compound; space group; case; functional; result; measured
orthorhombic KCuF4; Cmcm, No. 63; -; r2SCAN meta-GGA; "highest magnetic moment on any atom 1.07 Bohr magnetons; μ_0M_s 0.00 T; energetic preference for ferromagnetism over the lowest-lying alternative ordering -287.1 meV per magnetic atom"; -
Li6TeO6; R-3; -; r2SCAN meta-GGA; mean atomic volume 9.6 Å³ per atom; volume 9.70 Å³/atom (diffraction)
LiCo7; Im-3m; double counting: fixed, kelvin: 600; PBEsol+DMFT at 600 K with a fixed double counting; "DMFT magnetic-ion character of the band-edge states (lesser of the two edge values, 0 if there is no gap or a broad band defines it) 0.0 %; DMFT average long-lived local moment per Co atom 1.1 Bohr magnetons"; -
orthorhombic AcCoO3; Imma, No. 74; -; r2SCAN+U; heat of formation -2.55 eV/atom; -
Cu3SeS5; P21/c; -; r2SCAN+rVV10; total magnetic moment per atom 0.00 μB/atom; -
VOF; Pca21; -; r2SCAN+U; total magnetic moment per atom 0.67 μB/atom; -
monoclinic Hf2GeO6; C2/c, No. 15; -; HSE06 hybrid DFT; mean atomic volume 10.8 Å³ per atom; -
LiAuF6; P63/m; -; r2SCAN meta-GGA; total magnetic moment per atom 0.00 μB/atom; -
Rb5AuSn4; I-4; -; r2SCAN meta-GGA; total magnetic moment per atom 0.00 μB/atom; -
tetragonal Sm2MgGe2; P4/mbm, No. 127; -; DFT (PBE); mean atomic volume 23.8 Å³ per atom; -
monoclinic Mn4AsCl5; C2/m, No. 12; -; r2SCAN+U+rVV10; "calculated density 3.60 g/cc; ΔE vs. competing phases 23 meV per atom"; -
orthorhombic LiCaVO4; I212121, No. 24; gap: own, wavelength: 589, thickness: 500; r2SCAN+U; "Δn(589 nm) 0.097; V-number 17.6"; -
RbKO2; Imm2; -; HSE06 hybrid DFT; computed E_g^dir 3.71 eV; -
U2Ta; P6/mmm; -; r2SCAN meta-GGA; incompressibility 161 GPa; -
Cs2Sn2O3; R-3m; -; DFT (PBE); mean atomic volume 27.7 Å³ per atom; Cs2Sn2O3 (Pnma): volume 26.63 Å³/atom (diffraction)
monoclinic SbAsS3; P21/c, No. 14; species: O2, start: crystal; r2SCAN meta-GGA; O2 uptake by weight in the first reaction step 13.7 %; -